DFT results

Calculations on PbO-type FeSe (nonmagnetic calculation) with r²SCAN yield an enthalpy of formation of -0.03 eV per atom. In experiments on FeSe (P4/nmm), the formation enthalpy is -75.3 kJ/mol (298 K). With HSE06, we obtain for AlTiMoO6 (#65) a calculated Eg^dir of 1.88 eV. Calculations on K3LuBr6 (#163) with r2SCAN+rVV10 yield a net magnetic moment μ of 0.00 μB per atom. With r²SCAN, we obtain for SrFe2N3 (#9) a density ρ of 5.21 g/cm³, a formation energy ΔEcp relative to the most competing phases of 152 meV per atom, a crystal binding energy relative to isolated atoms of 4.54 eV per atom and a DOS(EF) of 0.19 per eV per atom. With r²SCAN, we obtain for ZrTiSi (I4/mmm) a mean atomic volume of 17.7 Å^3/atom. With r²SCAN, we obtain for Pd2HgSn3 (#160) a modulus of rigidity (G) of 20.8 GPa and an elastic modulus of 57.9 GPa. Calculations on SrCrTeO6 (#149) with r²SCAN (remark: the magnetic order is undecided) yield a maximum local magnetic moment of 1.65 μ_B, a magnetization of 0.19 T and an energy of the lowest non-ferromagnetic order relative to the ferromagnetic state of 0.0 meV per magnetic atom. With r2SCAN with spin-orbit coupling, self-consistent, we obtain for FeOsCl8 (#71) a MCA constant K from self-consistent r2SCAN calculations of 3.38 MJ/m³ and a self-consistent r2SCAN magnetic anisotropy energy per magnetic atom of 2.498 meV. Calculations on HgAuTeCl (#11) with HSE06 yield a calculated Eg^dir of 1.17 eV. Calculations on ErPdSn (#62) with PBE yield an enthalpy of formation of -0.90 eV per atom. With r2SCAN, on the structure from LAK, we obtain for NaZnP (#62) an electronic contribution to the dielectric constant (r2SCAN) of 9.32. With r2SCAN0, we obtain for Al2SiO5 (#4) a calculated E_gap of 9.29 eV. Measurements on Al2SiO5 (Pnma) find a band gap of 9.1 eV (single crystal, XPS valence edge plus core-level electron energy loss onset).